{"compound": "trigonal ordered GeS0.5SeTe0.5", "space_group": "P3m1", "system": "fixed Pt2SSe2Te cell", "method": "rVV10", "remark": "without LO-TO splitting", "highest optical phonon frequency at Γ [cm⁻¹]": 232}
{"compound": "Co2NiAl3", "space_group": "P4/mmm", "method": "GGA-PBEsol", "minimum optical phonon frequency ω_min at the Γ point (imaginary modes negative) [cm⁻¹]": 161.7}
{"compound": "TiPtAl", "space_group": "P63/mmc", "method": "GGA-PBEsol", "minimum optical phonon frequency ω_min at the Γ point (imaginary modes negative) [cm⁻¹]": 74.47}
{"compound": "monoclinic Ca2Mg3Pd2", "space_group": "C2/m", "method": "vdW-DF-C09", "remark": "doubtful: it includes the strain energy of another functional's geometry", "heat of formation [eV atom⁻¹]": -0.53}
{"compound": "MgAs4O8", "space_group": "P-1", "method": "MACE-MPA-0 (machine-learned potential)", "B0 [GPa]": 33}
{"compound": "monoclinic Sn3Si2Ge", "space_group": "Cm", "method": "HISS", "SnGe–SnSi mixing energy (Imm2 endmembers as reference) [meV atom⁻¹]": 11.24}
{"compound": "hexagonal BaMgOS", "space_group": "P63mc", "method": "HSE", "theoretical energy band gap [eV]": 4.58}
{"compound": "TiMoS2Te2", "space_group": "P3m1", "method": "HSE06+D3(BJ)", "elastic stiffness coefficient c33 [GPa]": 76.18, "elastic stiffness coefficient c44 [GPa]": 19.75, "polycrystalline Poisson's ratio ν (Hill average)": 0.243}
{"compound": "tetragonal MgZn2O3", "space_group": "I4/mmm", "method": "r²SCAN", "mean phonon thermal conductivity κph at a temperature of 300 K [W/m·K]": 14.48, "lattice thermal conductivity κ⊥ (normal to c) at 300 K [W/m·K]": 16.27, "lattice thermal conductivity (κxx + κyy + κzz)/3 at 300 K with one isotope per element [W/m·K]": 14.71}
{"compound": "cubic Cd3GeN", "space_group": "Pm-3m", "system": "fixed Mg3GeN cell", "method": "HSE", "remark": "without LO-TO splitting", "highest optical phonon frequency at Γ [cm⁻¹]": 604}
{"compound": "tetragonal Zr4IrGa", "space_group": "I422", "method": "GGA-PBEsol", "mean density of states in a window of roughly ±0.2 eV centred on EF [states/eV per atom]": 0.915, "G_VRH [GPa]": 39.57, "Hill-averaged Young's modulus [GPa]": 108.2, "elastic stiffness coefficient c11 [GPa]": 195.1, "elastic stiffness coefficient c12 [GPa]": 117.5, "elastic stiffness coefficient c13 [GPa]": 106.9}
{"compound": "Li2CdSnS4", "space_group": "I-42m", "system": "-1.5% biaxial strain in the (001) plane", "method": "r²SCAN", "ε(0)": 7.7}
{"compound": "monoclinic Cs5H3F2", "space_group": "C2/m", "system": "ε_biax = +1.2% in the (001) plane", "method": "HSE", "theoretical energy band gap [eV]": 3.90}
{"compound": "CsRbHCl", "space_group": "R3m", "system": "-0.8% biaxial strain in the (0001) plane", "method": "LC-ωPBE", "remark": "without LO-TO splitting", "highest optical phonon frequency at Γ [cm⁻¹]": 567}
{"compound": "GaAlO3", "space_group": "P21/m", "system": "on the lattice of ScAlO3", "method": "TPSS", "theoretical min. direct gap [eV]": 2.984, "experimental value": "GaAlO3 (alloy, R-3c): band gap = 6.45 eV (film, XPS energy-loss onset)"}
{"compound": "trigonal ordered Ba0.5Sr0.5PdGa", "space_group": "P-3m1", "method": "GGA-PBEsol", "B0 [GPa]": 55}
{"compound": "chalcopyrite ZnSnN2", "space_group": "I-42d", "system": "under 7.5 GPa pressure", "method": "r2SCAN+D3(BJ)-ATM", "theoretical min. direct gap [eV]": 0.526}
{"compound": "hexagonal ZrNbGaC", "space_group": "P63mc", "method": "DFT-LDA", "V/N [Å³/atom]": 14.9}
{"compound": "orthorhombic FeB", "space_group": "Cmcm", "system": "[100]–[001] shear strain: +6.75%", "method": "r²SCAN", "remark": "without LO-TO splitting", "highest optical phonon frequency at Γ [cm⁻¹]": 837}
{"compound": "cubic PbSiO3", "space_group": "Pm-3m", "method": "optPBE-vdW", "theoretical energy band gap [eV]": 1.33}
{"compound": "rhombohedral Ba2GeI6", "space_group": "R-3m", "method": "HSE06+D3(BJ)", "remark": "without LO-TO splitting", "highest optical phonon frequency at Γ [cm⁻¹]": 147}
{"compound": "monoclinic CsGeFBr2", "space_group": "P21/m", "method": "DFT-LDA", "theoretical energy band gap [eV]": 2.64}
{"compound": "rhombohedral SnZnS2", "space_group": "R3m", "system": "ε_biax = +0.75% in the (0001) plane", "method": "LC-ωPBE", "theoretical min. direct gap [eV]": 6.057}
{"compound": "Mo3RhPt2", "space_group": "P4/mmm", "method": "TM", "theoretical energy band gap [eV]": 0.00}